crystal, symmetry, case, functional, average volume per atom [Å^3/atom], experiment
pre-perovskite PbTiO3, -, -, PBE, 15.3, "volume 14.65 Å³/atom (293 K, diffraction)"
FeMnAsCl, Pmm2, -, rev-vdW-DF2, 17.6, -
Bi2RuScO6, R3, -, MACE-MPA-0 (machine-learned potential), 13.5, -
InGaBN3, Cm, -, PET-OMAD-S+D3(BJ) (machine-learned potential), 10.2, -
MgSiO3, Cm, at a pressure of 2.5 GPa, rigid-ion Morse (force field), 9.9, MgSiO3 (Pbca) at ambient pressure: volume 10.42 Å³/atom (diffraction)
Mg2Cd2Se3Te, Cm, -, PBE, 29.9, -
Nb4AsP3, Pmm2, -, PBEsol, 15.9, -
BaCaSn2O6, P4/mmm, -, rigid-ion Morse (force field), 13.5, -